DFT results

formula, space group, case, method, remark, result, observed
ordered WSe0.5Te1.5, "P3m1, No. 156", under 4 GPa pressure, MACE-MPA-0+D3(BJ) (machine-learned potential), -, V/N 22.0 Å3/atom, -
MoTe2, -, 2D slab, DFT-PBE, -, calculated lowest direct band-gap energy E_dir 1.083 eV, -
CaTmCo7, "R-3m, No. 166", -, DFT-PBE, 4f levels left out, "calculated k-mesh bandgap (can be wider than the actual bandgap, values under 0.1 eV given as 0) 0.00 eV", -
ordered InSe0.75S0.25, "P-3m1, No. 164", "ordering with P-3m1 symmetry, 17% of pairs unlike", DFT-r2SCAN, doubtful: it includes the strain energy of another functional's geometry, formation enthalpy -0.68 eV/atom, -
HfNi3Si2Ge2, "Pm, No. 6", under 3 GPa pressure, DFT (LDA), -, V/N 13.8 Å3/atom, -
ZrSi, "Cmmm, No. 65", -, DFT-PBE, without LO-TO splitting, maximum zone-center phonon frequency (no LO-TO splitting) 320 1/cm, -
Pt3Cu3SnSb, "Pmm2, No. 25", -, DFT-PBEsol, -, DOS near E_F (about ±0.2 eV) 0.460 states/eV per atom, -
InGa2N3, "R3, No. 146", -, DFT-PBEsol, -, calculated lowest direct band-gap energy E_dir 0.820 eV, -
InN, -, -, PBE+D3(BJ), doubtful, G_VRH 52.35 GPa; Hill Young's modulus E_H 138.6 GPa; elastic stiffness c11 207.6 GPa; elastic stiffness c12 103.6 GPa; elastic stiffness c13 84.35 GPa; elastic stiffness c33 217.1 GPa, "C12 104 GPa (wurtzite, 300 K); InN (P63mc): C11 225 GPa (film, grazing-incidence inelastic x-ray scattering), C13 108 GPa (film, grazing-incidence inelastic x-ray scattering), C33 265 GPa (film, grazing-incidence inelastic x-ray scattering)"
ordered Mg0.5Zn0.5F2, "Cmmm, No. 65", -2.25% (001) biaxial strain, DFT (LDA), -, a-axis length 6.336 Å; lattice parameter b 6.366 Å; unit-cell edge length c 3.117 Å; density 4.377 g/cm3; mean distance to the closest neighbouring atom 1.931 Å; shortest Mg–X distance (X in the first shell) 1.913 Å, -
TlAu3O2, "P-3m1, No. 164", -, DFT-PBE, -, V/N 22.6 Å3/atom, -
chalcopyrite AgInSe2, I-42d, -2% biaxial strain in the (001) plane, DFT (LDA), without LO-TO splitting, maximum zone-center phonon frequency (no LO-TO splitting) 216 1/cm, "unstrained AgInSe2 (I-42d): highest zone-centre phonon 219 cm⁻¹ (single crystal, polarised far-infrared reflectivity at room temperature)"
fluorite TiO2, -, -, WC, -, electron band mass 0.68 m_0, "TiO2 (anatase, I41/amd): electron mass 1 m_e (approximate)"
ordered Sn0.5Si0.5O2, "P2, No. 3", "ε_[010] = +1%, uniaxial", DFT-r2SCAN, -, a-axis length 5.725 Å; lattice parameter b 5.316 Å; unit-cell edge length c 8.387 Å; density 4.155 g/cm3; mean distance to the closest neighbouring atom 1.713 Å; shortest Si–X distance (X in the first shell) 1.618 Å, -
In2Al3NP4, "R3m, No. 160", under 2 GPa pressure, DFT-PBEsol, -, a-axis length 3.805 Å; unit-cell edge length c 47.21 Å; density 3.775 g/cm3; mean distance to the closest neighbouring atom 2.265 Å; shortest Al–X distance (X in the first shell) 1.876 Å; largest Al–ligand distance in the first coordination shell 2.344 Å, -
Mg, "R-3m, No. 166", -, DFT (LDA), -, elastic stiffness c33 77.20 GPa; elastic stiffness c44 21.20 GPa; ν (Hill average) 0.273; polycrystalline longitudinal sound velocity 6.230 km/s; transverse acoustic velocity v_T in polycrystalline form 3.483 km/s; Θ_D (elastic) 414.7 K, "Mg (P63/mmc): Poisson's ratio 0.29 (>99% pure), longitudinal speed of sound 5.7 km/s (298 K), transverse speed of sound 3170 m/s; Mg (phase not stated): Debye temperature 320 K (100 to 300 K, calorimetric, chosen to fit specific heat at 100-300 K)"
In4TeSe2S, "R3m, No. 160", -1.5% (0001) biaxial strain, PBE+D3(BJ), -, hole effective mass m_h* harmonically averaged over directions 0.356 m_0; strain energy 3.186 meV/atom; direction-averaged in-plane stress σ_ip (positive for tension) -1.149 GPa, -
Cs2RbYCl6, "Fm-3m, No. 225", -, DFT-PBE, -, min. optical phonon freq. at Γ (imag. as negative) -46.51 1/cm; direction-averaged optical dielectric constant 2.468; static refractive index n(0) averaged over directions 1.571; extraordinary minus ordinary refractive index 0.000, -
Mg2Sb, "Fm-3m, No. 225", -, PET-OMAD-S (machine-learned potential), -, formation enthalpy -0.20 eV/atom, -
Bi4Sb2Te9, C2/m, +3% biaxial strain in the (001) plane, PBE+D3(BJ), -, V/N 33.8 Å3/atom, -
LiPdGa2, Fm-3m, at 15 GPa, DFT-PBEsol, -, V/N 12.6 Å3/atom, LiPdGa2 (Fm-3m) at ambient pressure: volume 13.87 Å³/atom (diffraction)
ordered Ga0.5Al0.5Sb, "P3m1, No. 156", -, DFT-PBE, without LO-TO splitting, maximum zone-center phonon frequency (no LO-TO splitting) 305 1/cm, -
SnSSe, "C2/m, No. 12", "ε_[010] = -1.5%, uniaxial", PBE+D3(BJ), "doubtful: the k-points may have missed a band edge, or a crossing of bands", calculated band-gap energy 0.71 eV, "SnSSe (alloy, P-3m1): band gap 1.59 eV (nanostructure, diffuse reflectance)"
CoCu, P-6m2, -1.6% biaxial strain in the (10-10) plane, DFT-PBE, -, magnetic moment per atom 0.78 Bohr magnetons per atom, -
CoNiAl2, "P4/mmm, No. 123", -, PET-OMAD-S (machine-learned potential), -, V/N 11.5 Å3/atom, -
HfSn2GeO8, "Pmmm, No. 47", +0.8% (100) biaxial strain, DFT-PBE, -, calculated band-gap energy 1.01 eV, -
Pb4S2SeTe, R3m, -1% biaxial strain in the (0001) plane, DFT-PBE, -, strain energy 1.381 meV/atom; direction-averaged in-plane stress σ_ip (positive for tension) -0.728 GPa, -
CuSnO2, "P4mm, No. 99", "uniaxial ε_[100] = +3%, ε_⊥ = 0", DFT (LDA), -, DOS near E_F (about ±0.2 eV) 0.431 states/eV per atom; Fermi velocity averaged over the Fermi surface 3.349 10⁵ m/s; uniaxial stress (tension positive) 5.166 GPa, -
α-LiGaO2, "R-3m, No. 166", "uniaxial ε_[0001] = -1.5%, ε_⊥ = 0", PET-OMat-S (machine-learned potential), -, min. optical phonon freq. at Γ (imag. as negative) 199.2 1/cm, -
ordered Hf0.25Ti0.75O2, "C222, No. 21", under 16 GPa pressure, DFT-HSE06, -, calculated band-gap energy 3.61 eV, -
ZrS2, -, "sheet, -1% biaxial strain in its plane", DFT-PBEsol, -, ionisation energy 6.29 eV, -
Li2La2Ti3O10, I4/mmm, at 12 GPa, DFT-PBEsol, -, relative volume variation -9.264 %, -